AgPt₂IrMo₄ [#25], -0.75% biaxial strain in the (001) plane / r2SCAN / cell parameter a: 2.722 Å / b lattice parameter: 4.456 Å / lattice parameter c: 9.982 Å / mass density: 14.73 g/cm3 / mean distance to the closest neighbouring atom: 2.722 Å / d_min(Ir–first shell): 2.722 Å
CdPbSeTe [#160], -1.5% uniaxial strain along [11-20] / HSE06 / calculated minimum direct energy gap: 1.353 eV
HfSnS₃ [#62], -2% uniaxial strain along [010] / HSEsol / calculated minimum direct energy gap: 1.419 eV
NiPtFeMn [#47] / PBEsol / volume: 12.3 Å3/atom
cubic lead(II) zirconate / SevenNet-0 (machine-learned potential) / ΔE relative to Pbam: 57.28 meV/atom
GeTaCSn [#156] / PBEsol / volume: 18.4 Å3/atom
Sc₃B₅N₈ [#25] / rev-vdW-DF2 / volume: 9.9 Å3/atom
B₄NP₃ [#160] / r2SCAN / formation energy from the elements: -0.32 eV/atom
NbHfSe₄, 2D sheet / WC / E_vac − EF: 5.07 eV
ThO2 [P42/mnm] / r2SCAN / volume: 17.3 Å3/atom [measured: ThO2 (Fm-3m): volume 14.57 Å³/atom (diffraction)]
GeZr3O8 [P-4m2] / MACE-MPA-0 (machine-learned potential) / lowest optical phonon frequency at Γ (imaginary shown as negative): -136.4 cm⁻¹
TaMo3As4 [P-6m2] / PBE / average DOS within approximately ±0.4 eV of the Fermi level: 0.445 states/eV per atom / ΔE vs. Pmm2 order: -11.51 meV/atom
SnZnPAs [#25], +0.5% uniaxial strain along [010] / PBE / volume: 24.8 Å3/atom
CrF2 [P21/c], +2.4% biaxial strain in the (100) plane, other dimensions held / r²SCAN+rVV10 (remark: without LO-TO splitting) / top zone-centre optical mode: 500 cm⁻¹
PtPdSi2 [P21/m], -3% biaxial strain in the (001) plane, other dimensions held / MACE-MPA-0 (machine-learned potential) / strain-induced change in total energy: 34.28 meV/atom / average in-plane stress (tensile positive): -13.66 GPa
SbNi2AlO6 [R3] / LDA (remark: doubtful) / mh* (harmonic average over directions): 5.324 m_0
NbGe [#225] / optB86b-vdW / average DOS within approximately ±0.2 eV of the Fermi level: 0.776 states/eV per atom / mean magnitude of the group velocity on the Fermi surface: 4.664 10⁵ m/s / arithmetic mean of the Voigt and Reuss shear moduli: 53.12 GPa / VRH-averaged elastic modulus E: 142.3 GPa / stiffness matrix element C11: 349.5 GPa / stiffness matrix element C12: 46.42 GPa
TiHfPbCaO₆ [#6] / LAK (remark: doubtful: the cells may differ in a second way, such as a distortion that only some of them made, so their differences needn't come from the stated change) / conduction-band effective mass: 1.34 m_0
Co₄BaP₁₂ [#204] / PBE / cell parameter a: 7.874 Å
dinickel silicide [#225] / PBEsol / volume: 12.1 Å3/atom [measured: Ni2Si (P63/mmc): volume 10.22 Å³/atom (diffraction)]
ScFeAl [Amm2] / PBE / cell parameter a: 8.357 Å / b lattice parameter: 5.195 Å / lattice parameter c: 8.837 Å
AlGaCO [#156], at 20 GPa / LDA (remark: doubtful: the average over energy may be far from the value at the Fermi level itself, and can even change the other way) / average DOS within approximately ±0.2 eV of the Fermi level: 0.103 states/eV per atom
CuAg₂Sb [#31] / r2SCAN / average DOS within approximately ±0.2 eV of the Fermi level: 0.216 states/eV per atom
ordered Zr₀.₅Ti₀.₅NBr [#25] / PBE+D3(BJ) (remark: doubtful) / mh* (harmonic average over directions): 0.506 m_0
Rh₆EuSi₄ [#187] / PBE+U / volume: 14.9 Å3/atom
WNbSe₄, 2D sheet / PBE / average DOS within approximately ±0.2 eV of the Fermi level: 0.558 states/eV per atom
ThPd2H2 [P6/mmm] / PBEsol / formation energy from the elements: -0.57 eV/atom
namansilite (MnNaSi₂O₆) / PBE+U / volume: 11.1 Å3/atom [measured: volume 10.60 Å³/atom (diffraction)]
PbMg [#51], +1% uniaxial strain along [010] / PBEsol / distance from magnesium to the furthest atom in its first coordination sphere: 3.830 Å
ordered Mg₀.₅Cd₀.₅Se [#122] / PBEsol / volume: 27.1 Å3/atom
ordered NiGe₀.₅Si₀.₅ [#31] / SevenNet-l3i5 (machine-learned potential) / arithmetic mean of the Voigt and Reuss shear moduli: 45.73 GPa / VRH-averaged elastic modulus E: 125.1 GPa
ordered Ge₀.₅Sn₀.₅S₀.₂₅Te₀.₇₅ [#47] / PBE (remark: doubtful: it includes the strain energy of another functional's geometry) / formation energy from the elements: -0.15 eV/atom